Computed values

Calculations on layered hexagonal ScN with revPBE+D3(BJ)-ATM (remark: without LO-TO splitting) yield a maximum zone-center phonon frequency (no LO-TO splitting) of 511 cm-1. When ScN (Fm-3m) is measured, the highest zone-centre phonon is 340.7 cm⁻¹ (film, spectroscopic ellipsometry).
Calculations on tetragonal Ba2AlTaO6 in P4/mmm, No. 123 with PBE yield a mass per unit volume of 7.260 g/cm^3, an average nearest-neighbour interatomic distance of 2.151 Å, an a of 4.037 Å, a c lattice constant of 8.118 Å and an average distance from the Al site to its 6 nearest neighbors of 2.036 Å.
Calculations on tetragonal Ba2FeNbO6 in P4/mmm, No. 123 (+1% uniaxial strain parallel to [100]) with CHGNet 0.3.0 (machine-learned potential) (remark: not the ground state) yield a strain energy of 0.832 meV atom⁻¹ and a uniaxial stress σ (positive in tension) of 1.823 GPa.
With PBE, we obtain for orthorhombic ordered Zr0.25Hf0.75O2 in C222, No. 21 an E_f of -3.54 eV atom⁻¹.
With HSE06@PBE, we obtain for 3R-WS2 in R3m, No. 160 (under an applied pressure of 4.5 GPa) a calculated E_g (direct) of 2.482 eV. As measured, WS2 (3R, R3m) at ambient pressure has a smallest direct gap of 2.06 eV (77 K, A exciton transition energy, exciton binding not added).
Calculations on a 2D sheet of Re3S4Se2 with PBE yield an average nearest-neighbour interatomic distance of 2.413 Å, a thickness t measured between outermost atomic centres of 3.439 Å, an a of 3.153 Å, a lattice parameter b of 17.07 Å and an average distance from the Re site to its 6 nearest neighbors of 2.457 Å.
Calculations on trigonal ordered Si0.5Ge0.5 in P3m1, No. 156 (+1.5% (0001) biaxial strain, out-of-plane dimension fixed) with r2SCAN0 yield a calculated E_g (direct) of 2.220 eV.
With SevenNet-l3i5 (machine-learned potential), we obtain for tetragonal Ba2ScSbO6 in P4/mmm, No. 123 an average volume per atom of 14.5 Å^3/atom.
Calculations on rutile GeO2 in P42/mnm (at 5 GPa) with PBE yield an average volume per atom of 9.5 Å^3/atom. Measurements on GeO2 (P42/mnm) at ambient pressure find a volume of 9.26 Å³/atom (diffraction).
Calculations on monoclinic ordered Sn0.5Ge0.5Te in Pm, No. 6 with PBE yield an a of 4.530 Å, a lattice parameter b of 4.363 Å, a c lattice constant of 6.315 Å, a mass per unit volume of 5.947 g/cm^3, an average nearest-neighbour interatomic distance of 2.901 Å and an angle β between the conventional lattice vectors a and c of 92.59 degrees.
Calculations on hexagonal CO2 in P6222, No. 180 with PBEsol yield an average volume per atom of 8.1 Å^3/atom. When CO2 (Pa-3) is measured, the volume is 14.82 Å³/atom (150 K, diffraction).
Calculations on rhombohedral quadruple perovskite Mn7HgO12 with PBE+U yield a net magnetization of 1.35 Bohr magnetons per atom.
Calculations on SiSn in Cm (-1% biaxial strain in the (001) plane) with MACE-MPA-0+D3(BJ) (machine-learned potential) yield an average volume per atom of 26.2 Å^3/atom.
Calculations on hexagonal ZrSiC2 in P63mc, No. 186 with PBE yield an average volume per atom of 13.5 Å^3/atom.
Calculations on Al3PAs2 in P3m1 with revPBE+D3(BJ) yield a harmonic average of the effective mass of holes over crystal directions of 0.291 m₀, a polycrystalline shear modulus in the Voigt-Reuss-Hill approximation of 45.09 GPa, a polycrystalline Young's modulus (Hill) of 114.2 GPa, a second-order elastic constant C11 of 151.3 GPa and a second-order elastic constant C12 of 51.81 GPa.
Calculations on trigonal Al3NPAs in P3m1, No. 156 (+0.75% uniaxial strain parallel to [0001]) with PBE+D3 yield a strain energy of 0.488 meV atom⁻¹ and a uniaxial stress σ (positive in tension) of 1.344 GPa.